compound & space group & system & functional & computed bandgap [eV] & measured \\
\hline
Y4BSe3 & Cmmm & - & r2SCAN-L & 0.0 & - \\
BaCoS2O8 & C2/m, no. 12 & - & B3PW91 & 4.4 & - \\
BaSr2Al2SnO9 & P-3m1, no. 164 & - & MS-B86bl & 0.0 & - \\
RbO4Br(100) surface & Pnma, no. 62 & 9.4 Å thin film & HSE06 & 5.8 & - \\
SiGe(010) surface & P21/m, no. 11 & hydrogen-terminated film, 7.8 Å thick & PBEsol & 1.1 & Si0.5Ge0.5 (alloy, amorphous): optical gap = 1.45 eV (film, hydrogenated a-Si,Ge:H, about 50 at.% Ge, glow discharge, Tauc plot) \\
Y2Pt2Sn & P4/mbm, no. 127 & - & HISS+SOC & 0.0 & - \\
WTiSiGe3 & C2 & - & HSE06 & 0.0 & - \\
epsilon-InSe & - & 2D sheet, 2-layer slab & HSE06@PBE & 1.7 & InSe (P-6m2): optical gap = 1.9 eV (film, 2 layers, 300 K, photoluminescence) \\